At the PET-OMAD-S (machine-learned potential) level, SrCa2Zn (space group P4mm) shows an atomic volume of 34.3 A^3/atom.

At the r²SCAN level, CsBiTe2 (space group R-3m) shows an atomic volume of 41.5 A^3/atom.

According to GGA-PBEsol, Zr5NbAu2 (space group P-4m2) has an atomic volume of 19.7 A^3/atom.

As measured, unstrained CrSi2 (P6422) has a volume of 12.02 Å³/atom (diffraction). According to r²SCAN, C40 chromium disilicide (-3% biaxial strain in the (0001) plane) has an atomic volume of 11.1 A^3/atom.

At the GGA-PBEsol level, AsSO3F (space group P2_1/m) (remark: doubtful) shows an atomic volume of 16.6 A^3/atom.

According to BEEF-vdW, PtAu5 (space group C2/m) (at 12 GPa) has an atomic volume of 16.8 A^3/atom.

At the r2SCAN+rVV10 level, ordered Ge0.25Si0.75 (space group P2/m) (-0.5% biaxial strain in the (010) plane) shows an atomic volume of 20.4 A^3/atom.

When unstrained In2Si2O7 (C2/m) is measured, the volume is 11.89 Å³/atom (300 K, diffraction). According to r²SCAN, thortveitite-type indium pyrosilicate (+1% uniaxial strain along [001]) has an atomic volume of 12.0 A^3/atom.

At the vdW-DF3-opt1 level, KMgPCl6 (space group P312) (+1.2% biaxial strain in the (10-10) plane) shows an atomic volume of 26.4 A^3/atom.

According to r²SCAN, LiNbRhTl (space group F-43m) has an atomic volume of 16.1 A^3/atom.

At the GGA-PBEsol level, TaFeCoSi (space group F-43m) shows an atomic volume of 12.2 A^3/atom.

According to r2SCAN+rVV10, ordered Sn0.75Ge0.25Se (space group Pm) has an atomic volume of 26.4 A^3/atom.